{"compound": "CoPt3", "space_group": "Pm-3m", "method": "vdW-DF2", "bulk modulus [GPa]": 155}
{"compound": "NH4Cl", "space_group": "P-43m", "method": "r2SCAN+D4", "bulk modulus [GPa]": 28, "experimental value": "NH4Cl (solid, Pm-3m): bulk modulus = 17 GPa (single crystal, 250 K, single-crystal elastic constants)"}
{"compound": "MnSiO3 clinopyroxene", "method": "rev-vdW-DF2", "spin moment of Mn [μB]": 4.06}
{"compound": "K2AgVS4", "space_group": "Fddd", "method": "r2SCAN-L", "calculated least direct gap [eV]": 1.50}
{"compound": "LiCu3TiS4", "space_group": "P-43m", "method": "vdW-DF3-opt2", "energy of formation [eV per atom]": -0.89}
{"compound": "KTP-type KTiO(AsO4)", "method": "revPBE+D3", "lattice constant a [Å]": 13.192, "lattice constant b [Å]": 6.627, "lattice constant c [Å]": 10.755, "experimental value": "a = 13.138, b = 6.582, c = 10.787 Å (diffraction, on the paper's own axes)"}
{"compound": "CsDyZnTe3", "space_group": "Cmcm", "method": "r2SCAN+rVV10", "volume [Å³ per atom]": 35.4, "experimental value": "volume = 35.46 Å³/atom (153 K, diffraction)"}
{"compound": "B6P", "space_group": "R-3m", "method": "HSEsol", "calculated least direct gap [eV]": 3.43}
{"compound": "Ag2PdO2", "space_group": "Immm", "system": "on the r2SCAN structure", "method": "HISS", "calculated band gap [eV]": 1.75}
{"compound": "phenacite (Be2SiO4)", "method": "r2SCAN meta-GGA", "energy of formation [eV per atom]": -3.02, "experimental value": "formation enthalpy = -2117 kJ/mol, or -3.134 eV/atom (298 K)"}
{"compound": "EuGa2Se4", "space_group": "Fddd", "method": "DFT (PBE)", "calculated least direct gap [eV]": 0.15}
{"compound": "Ba3Gd2P4S16", "space_group": "Pbcn", "system": "on the r2SCAN structure", "method": "PBE0", "calculated least direct gap [eV]": 4.16}
{"compound": "sphalerite (ZnS)", "method": "r2SCAN meta-GGA", "highest phonon at Γ with LO-TO splitting [cm⁻¹]": 344, "LO phonon at Γ [cm⁻¹]": 344, "experimental value": "zone-centre LO phonon = 352 cm⁻¹ (β)"}
{"compound": "AgPd(IO3)3", "space_group": "P-1", "system": "on the r2SCAN structure", "method": "r2SCAN0", "calculated least direct gap [eV]": 4.40}
{"compound": "CrB-type NbB", "method": "HSEsol", "energy of formation [eV per atom]": -0.96}
{"compound": "CaFe4Sb12", "space_group": "Im-3", "method": "rVV10", "lattice constant a [Å]": 9.304, "experimental value": "a = 9.14 Å (powder, 3 K, diffraction)"}
{"compound": "B2 TiRu", "space_group": "Pm-3m", "method": "HSE06+D3", "lattice constant a [Å]": 3.012, "experimental value": "a = 3.07 Å (B2)"}
{"compound": "tetragonal spinel Mn3O4", "method": "vdW-DF3-opt2", "isotropic shear modulus [GPa]": 42.2, "isotropic Young's modulus [GPa]": 114, "isotropic Poisson's ratio": 0.356, "elastic constant C11 [GPa]": 241, "elastic constant C12 [GPa]": 95.7, "elastic constant C13 [GPa]": 99.5}
{"compound": "monoclinic Al2Mo3O12", "method": "PBE+U", "remark": "of the electrons alone, at long wavelengths", "refractive index": 1.77, "birefringence": 0.0233}
{"compound": "PbTaSe2", "space_group": "P-6m2", "method": "revTPSS", "energy of formation [eV per atom]": -0.67}
{"compound": "Heusler Pd2MnSn", "method": "rev-vdW-DF2", "lattice constant a [Å]": 6.376, "experimental value": "a = 6.38 Å (L21, 298 K)"}
{"compound": "L12 PdCu3", "method": "rVV10", "volume [Å³ per atom]": 13.1, "experimental value": "volume = 12.56 Å³/atom (diffraction)"}
{"compound": "marcasite-type FeSe2", "space_group": "Pnnm", "method": "HSE06 hybrid DFT", "net moment [μB per atom]": 0.00}
{"compound": "MnWO4", "space_group": "P2/c", "method": "revPBE+D3", "remark": "D3 may have made this false", "volume [Å³ per atom]": 11.4, "experimental value": "volume = 11.58 Å³/atom (diffraction)"}